First-principles data

crystal & space group & case & method & remark & result & experiment \\
\hline
Hf2ZrN & Pnna & neutral N vacancy, 32-atom cell & HSE06 & - & density of states within about 0.4 eV of the Fermi level 0.419 states/eV per atom & - \\
K2PtBr4 & P4/mmm & S substituting for Br, 1 in 16 & r2SCAN & - & theoretical gap between filled and empty levels 0.608 eV & - \\
hexagonal yttrium disilicide & - & substitutional antimony impurity at the yttrium site (Sb$_\text{Y}$), on 1 of 8 sublattice sites & HSE06 & - & density of states within about 0.4 eV of the Fermi level 0.457 states/eV per atom & - \\
TaNbB$_{2}$ & P4/mmm, no. 123 & - & MS-PBEl & - & volume 12.1 Å³/atom & - \\
MnZn$_{2}$N$_{3}$ & Cmc2$_{1}$, no. 36 & - & PBEsol & not the ground state & net moment 0.29 μB/atom & - \\
Ti$_{5}$Ru$_{4}$Ga & P4/mmm, no. 123 & neutral ruthenium-on-gallium antisite (Ru$_\text{Ga}$), cell size N$_{atoms}$ = 40 & HSE06 & - & density of states within about 0.4 eV of the Fermi level 0.287 states/eV per atom & - \\
Co3PdNi6 & P21/m & (010) surface, 5.2 Å film & r2SCAN & - & work function 4.73 eV & - \\
Ti$_{6}$CN$_{3}$ & P2$_{1}$/m, no. 11 & (001) face, 8.3 Å thick & PBEsol & - & density of states within about 0.2 eV of the Fermi level 0.628 states/eV per atom & - \\
IrCo & P$\bar{6}$m2, no. 187 & (11$\bar{2}$0) face, 6.6 Å thick & PBEsol & - & work function 4.80 eV & - \\
KNa$_{2}$YCl$_{6}$ & R3, no. 146 & neutral sodium monovacancy (V$_\text{Na}$) (site 1 of 2), 30 atoms per supercell, pure elements as reference & SevenNet-0 (machine-learned potential) & - & defect formation energy 3.14 eV & - \\
NbWS$_{3}$Se & Pm, no. 6 & two-dimensional crystal, 1 ML & optB88-vdW & - & cleavage energy 0.51 J/m2 & - \\
Rb$_{2}$InGaAs$_{2}$O & P1, no. 1 & - & HSE06 & - & volume 26.4 Å³/atom & - \\
TiHfTaSe$_{6}$ & P3m1, no. 156 & - & LDA & - & density of states within about 0.4 eV of the Fermi level 0.379 states/eV per atom & - \\
InCuFe2Se4 & I-42m & - & r2SCAN & - & lattice constant a 5.682 Å; lattice constant c 11.63 Å & a = 5.769, c = 11.495 Å (powder X-ray diffraction) \\
Sc$_{2}$Zn$_{3}$Si & Fmmm, no. 69 & - & PBEsol & - & theoretical band gap 0.00 eV & - \\
rock-salt indium monophosphide & Fm$\bar{3}$m, no. 225 & - & r2SCAN+SOC & - & density of states within about 0.4 eV of the Fermi level 0.467 states/eV per atom & - \\
Sn$_{3}$GeSi$_{10}$ & Cm, no. 8 & substitutional bismuth impurity at the silicon site (Bi$_\text{Si}$) (site 9 of 10), on 1 of 50 sublattice sites & r2SCAN & - & lattice constant a 13.38 Å; lattice constant b 4.031 Å; lattice constant c 12.12 Å; mean distance from the doped site to its 4 nearest neighbours 2.690 Å; change in volume per atom 1.097 % & - \\
Co4NiCu & P3m1 & Fe substituting for Co (site 4 of 8), 12.5% Fe & HSE06 & doubtful: the run may have ended in a false, metastable or unconverged electronic or spin state & density of states within about 0.4 eV of the Fermi level 0.418 states/eV per atom; spin polarisation near the Fermi level -48.03 %; net spin moment of the cell 18.36 μB; largest spin moment on one atom 3.155 μB & - \\
Ni$_{2}$AuIn$_{2}$ & P3m1, no. 156 & substitutional palladium impurity at the gold site (Pd$_\text{Au}$) (6-fold site), on 1 of 6 sublattice sites & r2SCAN & - & density of states within about 0.4 eV of the Fermi level 0.559 states/eV per atom & - \\
Ba$_{2}$AuP & Fm$\bar{3}$m, no. 225 & (110) face, 13.8 Å thick & PBEsol & - & ionization energy 2.98 eV & - \\
CaCuAs & P$\bar{6}$m2, no. 187 & (11$\bar{2}$0) face, 6.1 Å thick & mBEEF & doubtful: it includes the strain energy of another functional's geometry & surface energy 1.01 J/m2 & - \\
BaPd$_{2}$PSb & Fmmm, no. 69 & substitutional sulfur impurity at the phosphorus site (S$_\text{P}$), on 1 of 6 sublattice sites & PBEsol & - & substitution energy -0.42 eV & - \\
TaMn$_{2}$Ga & P4/mmm, no. 123 & - & r2SCAN & doubtful: the run may have ended in a false, metastable or unconverged electronic or spin state & density of states within about 0.4 eV of the Fermi level 0.614 states/eV per atom; spin polarisation near the Fermi level -11.65 %; largest spin moment on one atom 2.110 μB & - \\
Fe$_{2}$Al & I4$_{1}$/amd, no. 141 & (110) face, 5.0 Å thick & PBEsol & - & net moment 1.52 μB/atom & - \\